First-principles data

At the DFT-HSE06 level, rutile MoO2 (space group P42/mnm) (+1.5% biaxial strain in the (110) plane, other dimensions held) shows a net magnetization of 0.67 Bohr magnetons per atom. At the r2SCAN+D3(BJ) level, Bi3InSe6 (space group R-3m) (R-3m order with 17% unlike pairs) shows an effective mass of electrons of 0.21 m0. According to PET-OMat-S (machine-learned potential), Ba₂CaNAs (space group #123) has an incompressibility of 44 GPa. At the DFT-PBEsol level, intermetallic FeCo₄Ni₂ (space group #160) (-1.5% biaxial strain parallel to (0001)) shows a volume of 10.2 Å³/atom. According to GAM, the bismuth indium fluoride BiInF₆ (space group #148) (remark: doubtful: it relaxed to a cell whose proportions differ from the given one's by over 8%) has an elastic Debye temperature θD of 206.5 K. According to DFT-r2SCAN, Cu₂HgSiSe₂Te₂ (space group #39) has a volume of 25.5 Å³/atom. At the HISS level, the cobalt platinum nickel silicide CoPt₃Ni₂Si₃ (space group #44) shows a volume of 13.1 Å³/atom. In experiments on Sr2CoWO6 (P21/c), the ordered moment is 2.35 μB (powder, for Co, 4 K, neutron diffraction). According to LDA+U, the strontium cobalt tungsten oxide Sr₂CoWO₆ (space group #225) has a DOS within ~0.2 eV of EF of 0.433 states/eV per atom, a spin polarization near the Fermi level of -100 % and a maximum local spin moment of 2.743 Bohr magnetons. At the PET-OMat-S (machine-learned potential) level, the chromium nitride Cr₂N (space group #136) shows a total energy with respect to the P3̄1m structure of 92.18 meV/atom. According to N12, the lithium barium copper oxide LiBa₂CuO₄ (space group #123) has a calculated energy band gap of 0.25 eV. According to HSE06+D3(BJ), VMo₂S₄Te₂ (space group #156) has a net magnetization of 0.13 Bohr magnetons per atom. At the SevenNet-0 (machine-learned potential) level, intermetallic Ta₂Pd₃Pt₃ (space group #47) shows a volume of 15.8 Å³/atom. At the vdW-DF-C09 level, the barium tantalum oxide BaTa₂O₆ (space group #12) shows a formation enthalpy of -3.23 eV atom⁻¹. At the EAM (force field) level, Mo6PtNi2 (space group P-3m1) shows a c44 of 27.19 GPa, a ν (Hill average) of 0.380, an isotropic aggregate VP of 3.724 km s⁻¹, a shear sound speed (polycrystalline) of 1.638 km s⁻¹ and an elastic Debye temperature θD of 220.2 K. At the DFT-HSE06 level, intermetallic Nb₄Co₃Ni₃Cu₂ (space group #6) (-0.8% biaxial strain parallel to (001)) shows a calculated energy band gap of 0.00 eV. According to DFT-HSE06, ordered W₀.₅Mo₀.₅IrCo₂ (space group #38) (remark: doubtful) has a volume of 13.1 Å³/atom.